| Formula | Space group | Theory | Result | measured |
|---|---|---|---|---|
| hexagonal ZrPtGa | P6̄2c, No. 190 | PBEsol+SOC | electron phonon coupling lambda 0.36; three lowest branches share of lambda 17 %; superconducting temperature 0.00 K; superconducting temperature anisotropic 0.11 K; Sommerfeld coefficient with phonon enhancement 3.2 mJ/(K² mol of formula units); states of both spins at Fermi level 0.33 per eV per atom | - |
| MnP-type RhGe | - | r2SCAN | electron phonon coupling lambda 0.63; three lowest branches share of lambda 53 %; superconducting temperature 2.1 K; superconducting temperature anisotropic 2.6 K; superconducting temperature by McMillan's formula 2.5 K; superconducting temperature by Allen and Dynes formula 2.6 K | superconducting temperature = 0.96 K |
| trigonal TiMnAs₂ | P3̄m1, No. 164 | PBEsol | electron phonon coupling lambda (carriers by spin, minority) 0.40; transport electron phonon coupling (carriers by spin, minority) 0.44 | - |
| cubic MnNi₇ | Fm3̄m, No. 225 | PBEsol | electron phonon coupling lambda (carriers by spin, minority) 0.27; transport electron phonon coupling (carriers by spin, minority) 0.30 | - |
| cubic ZnIn₅S₈ | F4̄3m, No. 216 | r2SCAN | electron phonon coupling lambda 0.53; three lowest branches share of lambda 25 %; superconducting temperature 1.2 K; superconducting temperature anisotropic 1.3 K; superconducting temperature by McMillan's formula 1.5 K; superconducting temperature by Allen and Dynes formula 1.6 K | - |
| TaB | Cmcm | PBEsol+SOC | electron phonon coupling lambda 0.23; three lowest branches share of lambda 34 %; superconducting temperature 0.00 K; superconducting temperature anisotropic 0.00 K; Sommerfeld coefficient with phonon enhancement 1.2 mJ/(K² mol of formula units); states of both spins at Fermi level 0.20 per eV per atom | superconducting temperature = 4 K |
| monoclinic Mg₂Pd₂Ga₃ | C2/m, No. 12 | r2SCAN | electron phonon coupling lambda 0.40; three lowest branches share of lambda 33 %; superconducting temperature 0.25 K; superconducting temperature anisotropic 0.26 K; superconducting temperature by McMillan's formula 0.29 K; superconducting temperature by Allen and Dynes formula 0.29 K | - |
| hexagonal Hf | P6₃/mmc, No. 194 | r2SCAN | electron phonon coupling lambda 0.79; three lowest branches share of lambda 39 %; superconducting temperature 4.1 K; superconducting temperature anisotropic 4.2 K; superconducting temperature by McMillan's formula 4.3 K; superconducting temperature by Allen and Dynes formula 4.5 K | Hf (hcp, P63/mmc): electron–phonon coupling constant = 0.41 (by McMillan's formula, from Tc and Debye temperature with mu* = 0.17), superconducting temperature = 0.128 K |
| Pt5PbSi | P4/mmm | PBEsol+SOC | electron phonon coupling lambda 0.17; three lowest branches share of lambda 27 %; superconducting temperature 0.00 K; superconducting temperature anisotropic 0.00 K; Sommerfeld coefficient with phonon enhancement 3.5 mJ/(K² mol of formula units); states of both spins at Fermi level 0.18 per eV per atom | - |
| rhombohedral Zr₅Al₂C₃ | R3̄m, No. 166 | r2SCAN | electron phonon coupling lambda 0.35; three lowest branches share of lambda 48 %; superconducting temperature 0.00 K; superconducting temperature anisotropic 0.65 K; Sommerfeld coefficient with phonon enhancement 8.5 mJ/(K² mol of formula units); states of both spins at Fermi level 0.27 per eV per atom | - |
| orthorhombic La₂RhN₃ | Immm, No. 71 | r2SCAN | electron phonon coupling lambda 0.25; three lowest branches share of lambda 15 %; superconducting temperature 0.00 K; superconducting temperature anisotropic 0.00 K; Sommerfeld coefficient with phonon enhancement 6.9 mJ/(K² mol of formula units); states of both spins at Fermi level 0.39 per eV per atom | - |
| tetragonal Mo₂Si | I4/mcm, No. 140 | r2SCAN | electron phonon coupling lambda 0.67; three lowest branches share of lambda 29 %; superconducting temperature 5.1 K; superconducting temperature anisotropic 5.2 K; superconducting temperature by McMillan's formula 5.4 K; superconducting temperature by Allen and Dynes formula 5.6 K | - |
| tetragonal WSi | P4/nmm, No. 129 | r2SCAN | electron phonon coupling lambda 0.16; three lowest branches share of lambda 36 %; superconducting temperature 0.00 K; superconducting temperature anisotropic 0.00 K; Sommerfeld coefficient with phonon enhancement 0.94 mJ/(K² mol of formula units); states of both spins at Fermi level 0.17 per eV per atom | - |
| Sr3ZnIn | Cmcm | r2SCAN | electron phonon coupling lambda 0.33; three lowest branches share of lambda 26 %; superconducting temperature 0.00 K; superconducting temperature anisotropic 0.00 K; Sommerfeld coefficient with phonon enhancement 9.9 mJ/(K² mol of formula units); states of both spins at Fermi level 0.63 per eV per atom | - |
| 1T-RhTe₂ | - | PBEsol+SOC | electron phonon coupling lambda 0.61; three lowest branches share of lambda 63 %; superconducting temperature 1.8 K; superconducting temperature anisotropic 1.8 K; superconducting temperature by McMillan's formula 2.0 K; superconducting temperature by Allen and Dynes formula 2.1 K | RhTe2 (pyrite type, Pa-3): superconducting temperature = 1.51 K (low-temperature modification) |
| FeNi3 | Pmmn | PBEsol | electron phonon coupling lambda (carriers by spin, minority) 0.30; transport electron phonon coupling (carriers by spin, minority) 0.34 | - |